DFT results

According to GGA-PBEsol, the titanium molybdenum nitride TiMoN2 [No. 194] (at 4 GPa) has a lattice parameter a of 2.820 Å, a lattice parameter c of 11.05 Å, a mass density of 7.504 g/cm3, a mean nearest-neighbour distance of 2.125 Å, a shortest Mo–neighbor distance in the first coordination shell of 2.155 Å and a first-shell Mo bond distance (max.) of 2.155 Å.
At the GGA-PBEsol level, a freestanding sheet of iron(II) selenide (FeSe) (-0.8% biaxial strain in its plane) (remark: doubtful; without LO-TO splitting) shows a highest optical phonon frequency at Γ of 352 cm⁻¹.
At the rSCAN level, rhombohedral gallium fluoride (remark: doubtful) shows a mh* (harmonic average over directions) of 4.459 m_e.
At the MACE-MPA-0 (machine-learned potential) level, ordered Sn0.25Si0.75O2 [No. 71] (+3% biaxial strain in the (010) plane, other dimensions held) shows a strain-induced change in total energy of 31.53 meV atom⁻¹ and a mean in-plane stress (negative in compression) of 16.95 GPa.
At the r²SCAN level, TaTiCN [P4/mmm] (+5.4% shear strain between [001] and [100]) shows an electronic DOS in a window of about ±0.2 eV centered on the Fermi energy of 0.333 states/eV per atom, an average electron speed at the Fermi level of 8.250 10⁵ m/s, a strain-induced change in total energy of 16.36 meV atom⁻¹ and a shear stress τ of 9.477 GPa.
At the PW91 level, the Co-Ag compound CoAg3 [No. 25] (-3% uniaxial strain along [100]) (remark: doubtful) shows an average electron speed at the Fermi level of 2.856 10⁵ m/s.
At the GGA-PBEsol level, ordered Ga0.5Al0.5As [No. 8] (-0.8% biaxial strain in the (100) plane) shows a first-shell Al bond distance (max.) of 2.466 Å and a perpendicular strain ε⊥ along the (100) normal of 0.375 %.
In the lab, ZnSnO3 (R-3) shows an optical gap of 3.7 eV (at an unstated temperature, by optical absorption). At the GGA-PBE level, ilmenite-type zinc metastannate shows a calculated minimum vertical band gap of 1.363 eV.
At the GGA-PBEsol level, ordered Hf0.5Zr0.5GeO4 [No. 82] (+1.5% biaxial strain in the (100) plane) shows a strain-induced change in total energy of 5.305 meV atom⁻¹ and a mean in-plane stress (negative in compression) of 5.359 GPa.
According to r²SCAN, ordered Al0.25In0.75P [No. 215] (remark: without LO-TO splitting) has a highest optical phonon frequency at Γ of 394 cm⁻¹.
As measured, SrRuO3 (Pnma) has a bulk modulus of 171.5 GPa (polycrystal, speeds of sound). According to CHGNet 0.3.0 (machine-learned potential), cubic SRO has a bulk modulus B0 of 156 GPa.
At the r²SCAN level, the strontium ruthenium titanium oxide SrRu2TiO6 [No. 123] shows a magnetic moment of 0.40 μB per atom.
At the AM05 level, the Mn-Co-Ni compound MnCo3Ni [No. 160] shows a magnetic moment of 0.79 μB per atom.
At the SevenNet-0 (machine-learned potential) level, CdMnTe2 [I-42d] shows a formation energy from the elements of -0.30 eV atom⁻¹.
According to r²SCAN, B1 cesium fluoride (at 1 GPa) has an effective mass of electrons of 0.58 m_e.
According to DFT-LDA, 6R-CaGe2 [R-3m] has an elastic tensor component C44 of 44.60 GPa, a Poisson's ratio (Voigt–Reuss–Hill average) of 0.233, a polycrystalline longitudinal sound velocity of 4.835 km/s, a transverse acoustic velocity vT in polycrystalline form of 2.852 km/s and a Debye characteristic temperature from elastic data of 334.5 K.
According to PBEsol+U, the yttrium vanadium cobalt hydride YV2CoH6 [No. 38] has a magnetic moment of 0.09 μB per atom.
According to GGA-PBEsol, the Co-Cu-Al compound CoCuAl5 [No. 8] has an average volume per atom of 14.1 Å³ per atom.
At the DFT-LDA level, CoHgAsBr [No. 156] shows an average electron speed at the Fermi level of 2.963 10⁵ m/s.
At the GGA-PBEsol level, a freestanding sheet of Mo3S5Te (+1% biaxial strain in its plane) (remark: doubtful) shows an E_vac − E_VBM of 5.30 eV.
At the GGA-PBEsol level, the aluminum indium oxide AlInO3 [No. 161] shows a mh* (harmonic average over directions) of 2.738 m_e.
At the r²SCAN level, Mn3Co6In2Sb [P-3m1] (remark: doubtful: it includes the strain energy of another functional's geometry) shows a formation energy from the elements of -0.09 eV atom⁻¹.
According to r²SCAN, the scandium titanium nitride Sc3TiN4 [No. 221] has a bulk modulus B0 of 232 GPa.
Experiment gives MnTe (P63/mmc) an ordered moment of 4.62 μB (for Mn, at 2 K, by neutron diffraction, on a single crystal). According to AM05, manganese telluride (MnTe) [No. 194] (+2% biaxial strain in the (0001) plane) has an average electron speed at the Fermi level of 3.171 10⁵ m/s, a maximum spin magnetic moment on a single atom of 3.778 Bohr magnetons, a strain-induced change in total energy of 3.381 meV atom⁻¹ and a mean in-plane stress (negative in compression) of 1.375 GPa.
According to GGA-PBE, ordered Al0.625Ga0.375N [No. 81] (-1.2% biaxial strain in the (100) plane) has an average volume per atom of 10.9 Å³ per atom.
According to GGA-PBEsol, ordered Sn0.2Si0.3Ge0.5 [No. 5] (-3% uniaxial strain along [100], other dimensions held) (remark: doubtful: the gap is so narrow that the bands may be crossed or inverted) has a calculated minimum vertical band gap of 0.710 eV.
At the DFT-LDA level, WZrS2Te2 [No. 187] (remark: doubtful: it includes the strain energy of another functional's geometry) shows a formation energy from the elements of -0.81 eV atom⁻¹.
According to GGA-PBE, a sheet of SnMgO2 (remark: doubtful) has an E_vac − E_VBM of 3.71 eV.
At the GGA-PBEsol level, the Ni-Ag compound NiAg2 [No. 71] shows a calculated energy band gap of 0.00 eV.
At the GGA-PBE level, the Ti-Ta-Al compound Ti3TaAl8 [No. 44] shows an electronic DOS in a window of about ±0.4 eV centered on the Fermi energy of 0.466 states/eV per atom.
According to PBE+D3(BJ), Y2Bi2AsCl [No. 156] has an electronic DOS in a window of about ±0.4 eV centered on the Fermi energy of 0.665 states/eV per atom.
According to GGA-PBE, the potassium lanthanum titanium oxide KLaTi2O6 [No. 25] has an effective mass of electrons of 0.95 m_e.